LDA run on mercury zinc telluride HgZnTe₂ [#166], on the lattice of PbZnTe2 finished: DOS within ~0.2 eV of EF = 0.594 states/eV per atom, ⟨vF⟩ = 5.624 10⁵ m/s
RPBE run on CrAs [Pnma], -2.4% biaxial strain in the (100) plane finished: DOS within ~0.2 eV of EF = 0.477 states/eV per atom, spin polarization around the Fermi energy = -16.25 %, maximum local spin moment = 2.324 μB; vs experiment: unstrained CrAs (orthorhombic MnP-type, Pnma): ordered moment 1.7 μB (powder, for Cr, neutron diffraction)
LAK run on intermetallic NiAg₃ [#123], -0.5% uniaxial strain along [110] (remark: doubtful) finished: DOS within ~0.2 eV of EF = 0.488 states/eV per atom
PBE run on C₂N₃Zr₅ [#166], +1.5% shear strain between [11-20] and [1-100] finished: DOS within ~0.2 eV of EF = 0.233 states/eV per atom
r2SCAN run on TiNiSi2 [P4/mmm] finished: DOS within ~0.2 eV of EF = 0.448 states/eV per atom
rVV10 run on B2 MgSc, +2% uniaxial strain along [110], other dimensions held finished: DOS within ~0.2 eV of EF = 1.275 states/eV per atom, ⟨vF⟩ = 3.007 10⁵ m/s
PW91 run on strontium titanium niobium oxide Sr₂TiNbO₆ [#123] finished: DOS within ~0.2 eV of EF = 0.209 states/eV per atom
PBEsol run on intermetallic Ag₂Al₃ [#164] finished: DOS within ~0.2 eV of EF = 0.320 states/eV per atom
PBEsol run on platinum digermanide [#58] finished: DOS within ~0.2 eV of EF = 0.365 states/eV per atom, polycrystalline shear modulus in the Voigt-Reuss-Hill approximation = 57.39 GPa, isotropic Young's modulus in the Voigt–Reuss–Hill (VRH) scheme = 150.5 GPa, isotropic Poisson ratio (VRH) = 0.311, vL (polycrystal) = 4.402 km/s, polycrystalline transverse sound velocity = 2.306 km/s
rev-vdW-DF2 run on Cd₄S₂SeTe [#6] (remark: doubtful: it relaxed to a cell whose proportions differ from the given one's by over 8%) finished: DOS within ~0.2 eV of EF = 0.126 states/eV per atom
rSCAN run on intermetallic Al₂Cu [#12], +1% biaxial strain in the (001) plane finished: DOS within ~0.2 eV of EF = 0.262 states/eV per atom
PBE run on titanium chromium nitride Ti₂CrN₃ [#71] finished: DOS within ~0.2 eV of EF = 0.374 states/eV per atom, spin polarization around the Fermi energy = -19.33 %, maximum local spin moment = 2.191 μB